Experimentally, NaCl (Fm-3m) at ambient pressure has a band gap of 8.5 eV.
Task: estimate the HSE06@PBE result for rock-salt NaCl (Fm-3m) (at 2 GPa).
Answer: calculated band gap 6.78 eV

Measurements on C (diamond, Fd-3m) at ambient pressure find a band gap of 5.5 eV (300 K).
Task: estimate the GW (G₀W₀@PBE) result for diamond (C) (P = 5 GPa).
Answer: calculated band gap 5.57 eV

Measurements on Ta (Im-3m) find a band gap of 0 eV (a metal, no gap).
Task: estimate the DFT (PBE) result for Ta (Im3̄m).
Answer: calculated band gap 0.00 eV

In experiments on SnSSe (alloy, P-3m1), the band gap is 1.59 eV (nanostructure, diffuse reflectance).
Task: estimate the HSE06 hybrid DFT result for Janus SnSSe (P3m1) ((0001) biaxial strain, ε = +3%).
Answer: calculated band gap 1.19 eV

As measured, Cs2SnCl6 (vacancy-ordered double perovskite, Fm-3m) at ambient pressure has a band gap of 3.9 eV.
Q: What does DFT-LDA give for vacancy-ordered double perovskite Cs2SnCl6 (Fm-3m) (at 1.5 GPa)?
A: The calculated band gap is 2.18 eV.

When unstrained SiC (2H, P63mc) is measured, the band gap is 3.2 eV.
Q: What does PBE0@PBE give for SiC (P3m1) (-1.5% biaxial strain in the (0001) plane)?
A: The calculated band gap is 1.83 eV.

Task: estimate the r2SCAN meta-GGA result for Pt2Si (I4/mmm) (+3.38% shear strain between [100] and [001]).
Answer: calculated band gap 0.00 eV

Task: estimate the DFT (PBE) result for Sr₂NH (R3̄m) (+2.4% [112̄0] uniaxial strain, lateral dimensions fixed).
Answer: calculated band gap 1.83 eV